| compound | symmetry | case | method | remark | result | observed |
|---|---|---|---|---|---|---|
| L21 ScCo2Sn | - | at 5 GPa | HSE06 | - | DOS within ~0.2 eV of EF 0.549 states/eV per atom; spin polarization around the Fermi energy -59.26 %; max. atomic spin moment ms 1.747 Bohr magnetons | ScCo2Sn (Fm-3m) at ambient pressure: ordered moment 0.55 μB (for Co, magnetization at 5 K) |
| BN | P-6m2 | +1.5% uniaxial strain along [0001] | rVV10 | - | cell volume per atom 9.2 Å³ per atom | unstrained BN (F-43m): volume 5.91 Å³/atom (diffraction) |
| Sc2GeS | No. 194 | - | HISS | - | cell volume per atom 19.8 Å³ per atom | - |
| LaInSiSn | No. 47 | - | r2SCAN+SOC | - | E_f -0.40 eV per atom | - |
| Pb2AlTaO6 | No. 25 | - | r2SCAN | - | E_f -2.46 eV per atom | - |
| LaCuS2 | No. 156 | +1.5% shear strain between [0001] and [1-100] | HISS | without LO-TO splitting | top zone-centre optical mode 318 1/cm | - |
| CsNaAg2Te2 | P-3m1 | - | r2SCAN+D3(BJ) | - | hole eff. mass (directional harmonic avg.) 0.222 m_e | - |
| Hf2GaSb3 | No. 115 | - | mBEEF | - | DOS within ~0.2 eV of EF 0.356 states/eV per atom | - |
| BaCaCu2Zn2 | No. 164 | on the lattice of BaCaAg2Zn2 | r2SCAN+SOC | - | DOS within ~0.2 eV of EF 0.621 states/eV per atom | - |
| AuInPd2 | No. 25 | - | LDA | - | cell volume per atom 16.0 Å³ per atom | - |
| MgCN2 | R-3m | at 8 GPa | PBEsol | - | hole eff. mass (directional harmonic avg.) 1.102 m_e | - |
| epsilon-Cu3Sn | Pmmn | +1.5% shear strain between [010] and [100] | r2SCAN | doubtful: two programs disagree under PBEsol | longest Cu–X distance (X = first-shell neighbor) 2.961 Å | - |
| tin disulfide (SnS2) | No. 137 | - | LDA | - | cell volume per atom 23.9 Å³ per atom | - |
| MgZnPt2O6 | No. 146 | - | r2SCAN | - | cell volume per atom 10.6 Å³ per atom | - |
| Ba3OTe2 | No. 164 | - | MACE-MPA-0 (machine-learned potential) | - | cell volume per atom 35.7 Å³ per atom | - |
| Ta2MoSi6 | No. 21 | - | TPSS | - | DOS within ~0.2 eV of EF 0.320 states/eV per atom | - |
| Cs2PbBrCl2I | No. 44 | - | PBEsol | - | cell volume per atom 42.6 Å³ per atom | - |
| AgAl5 | No. 1 | on the lattice of MgAl5 | HSE06 | doubtful | DOS within ~0.2 eV of EF 0.384 states/eV per atom | - |
| AuCuInGaTe4 | No. 82 | - | HSE06 | - | E_f -0.38 eV per atom | - |
| NiAgCu2 | No. 99 | - | HSE12s+SOC | - | DOS within ~0.2 eV of EF 0.309 states/eV per atom; mean magnitude of the group velocity on the Fermi surface 7.881 10⁵ m/s | - |
| bcc tantalum | - | -1% biaxial strain in the (111) plane | PBEsol | - | DOS within ~0.2 eV of EF 1.329 states/eV per atom; mean magnitude of the group velocity on the Fermi surface 6.060 10⁵ m/s; direction-averaged Drude plasma frequency 9.186 eV; ab-plane unscreened plasma frequency 9.182 eV; intraband plasma energy for polarisation parallel to the c axis 9.193 eV; ρ × λ (directional average) 4.087 10⁻¹⁶ Ω m² | unstrained Ta (Im-3m): plasma energy 7.2 eV (295 K, Drude fit) |
| L12-ordered Fe3Pt | - | +3% biaxial strain in the (111) plane, other dimensions held | r2SCAN+SOC | - | DOS within ~0.2 eV of EF 0.789 states/eV per atom; max. atomic spin moment ms 3.130 Bohr magnetons; maximum absolute local orbital moment 0.085 Bohr magnetons | unstrained Fe3Pt (Cu3Au type, Pm-3m): ordered moment 2.7 μB (for Fe, 4.2 K, atomically ordered) |
| WMoRuPt | No. 40 | on the lattice of NbMoRuPt | HSEsol+SOC | - | DOS within ~0.2 eV of EF 0.439 states/eV per atom | - |
| NaZr2BiTe2 | No. 166 | - | HISS | - | theoretical band gap 0.00 eV | - |